DFT results

ordered WS<sub>1.5</sub>Se<sub>0.5</sub> (space group P3m1) by optB88-vdW => mean atomic volume 19 Å3/atom
Sn<sub>2</sub>ZnSe<sub>3</sub> (space group P-3m1) by optB86b-vdW (remark: doubtful) => density of states within about 0.2 eV of the Fermi energy 0.064 states/eV per atom
Sn2S3Se (space group P3m1), at 1 GPa by PBE+D3(BJ) => mean atomic volume 23 Å3/atom
CsKPtF<sub>6</sub> (space group F-43m) by DFT (PBE) (remark: doubtful; without LO-TO splitting) => ω<sub>max</sub>(Γ) 550 cm^-1
Se (space group P3<sub>1</sub>21), 4 GPa by PBE+D4 => mean atomic volume 22 Å3/atom; vs measured: Se (P21/c) at ambient pressure: volume 30.13 Å³/atom (diffraction)
ordered Ga<sub>0.25</sub>Al<sub>0.75</sub>N (space group Cm), +1% biaxial (001) strain at constant perpendicular cell length by DFT (PBEsol) => harmonic mean of the directional hole effective masses 0.694 mₑ, elastic strain energy 2.961 meV atom⁻¹, average in-plane stress (tensile positive) 4.525 GPa
Na<sub>2</sub>Ti<sub>3</sub>Cl<sub>8</sub> (space group R3m) by WC => harmonic mean of the directional hole effective masses 5.078 mₑ
FeCoNi (space group I4mm), +2% biaxial (100) strain at constant perpendicular cell length by DFT (r2SCAN) => density of states within about 0.2 eV of the Fermi energy 0.778 states/eV per atom, Fermi-surface average of v<sub>F</sub> 3.404 10⁵ m/s, spin polarization around the Fermi energy -67.05 %, largest on-site spin moment 2.944 μ_B
TaVSe<sub>5</sub> (space group I4mm), 1 GPa by CHGNet 0.3.0 (machine-learned potential) => mean atomic volume 37 Å3/atom
CuCo2Ni (space group P4/mmm) by MACE-MPA-0 (machine-learned potential) => enthalpy of formation 0.1 eV/atom
rhombohedral BaTiO3 (space group R3m) by GLLB-SC => computed E<sub>g</sub> (direct) 4.604 eV; vs measured: BaTiO3 (tetragonal, P4mm): smallest direct gap 3.13 eV (single crystal, 298 K, from k^2 extrapolation, optical absorption edge)
Y2GaIn2As (space group Amm2) by DFT (LDA) => density of states within about 0.2 eV of the Fermi energy 0.373 states/eV per atom
ScCu<sub>2</sub>InO<sub>4</sub> (space group C2/m) by PBE0 => computed E<sub>g</sub> (direct) 3.460 eV
YAlO3 (space group Imma) by PBEsol+D3(BJ)-ATM => enthalpy of formation -3.5 eV/atom; vs measured: YAlO3 (perovskite, Pnma): formation enthalpy -1813.4 kJ/mol (298 K)
Pb<sub>4</sub>C<sub>3</sub>Ge (space group P-43m) by DFT (LDA) => density of states within about 0.2 eV of the Fermi energy 0.162 states/eV per atom, G<sub>Hill</sub> 36.46 GPa, E<sub>Hill</sub> 94.67 GPa, elastic stiffness coefficient c<sub>11</sub> 113.1 GPa, elastic stiffness coefficient c<sub>12</sub> 60.76 GPa, elastic stiffness coefficient c<sub>44</sub> 45.54 GPa
Co<sub>4</sub>HfZrSi<sub>4</sub> (space group Cmmm) by DFT (PBE) => density of states within about 0.2 eV of the Fermi energy 0.521 states/eV per atom
In3GaTe2Se2 (space group C2) by SevenNet-0 (machine-learned potential) => mean atomic volume 31 Å3/atom
ordered W<sub>0.5</sub>Mo<sub>0.5</sub>S<sub>2</sub> (space group P-6m2), +2% uniaxial deformation along [1-100], cell otherwise fixed by GFN1-xTB (tight binding) (remark: doubtful: it relaxed to a cell whose proportions differ from the given one's by over 8%) => computed E<sub>g</sub> (direct) 1.000 eV; vs measured: unstrained W0.5Mo0.5S2 (alloy, 2H, P63/mmc): smallest direct gap 1.94 eV (80 K, reflectance spectroscopy)
GeBi4Te7 (space group P-3m1), at 3 GPa by AM05 => computed electronic band gap 0.3 eV; vs measured: GeBi4Te7 (P-3m1) at ambient pressure: band gap 0.21 eV (electrical resistivity)
elpasolite Cs<sub>2</sub>LiLaI<sub>6</sub> by RPBE => elastic stiffness coefficient c<sub>44</sub> 5.46 GPa
Hf<sub>2</sub>Zr<sub>2</sub>Se<sub>3</sub>S<sub>5</sub>, sheet, +1.5% in-plane biaxial strain by PET-OMAD-S (machine-learned potential) => elastic strain energy 4.223 meV atom⁻¹, mean normal membrane stress (tension positive) 1.149 N/m
In<sub>3</sub>GaNAs<sub>3</sub> (space group Pmm2) by PET-OMAD-S (machine-learned potential) => enthalpy of formation -0.1 eV/atom
Ir<sub>11</sub>Ni (space group P-6m2), +2.4% uniaxial deformation along [1-100] by optB88-vdW => computed electronic band gap 0.0 eV
Ag3Bi2SbS6 (space group P-3m1) by RPBE+D3 => enthalpy of formation -0.3 eV/atom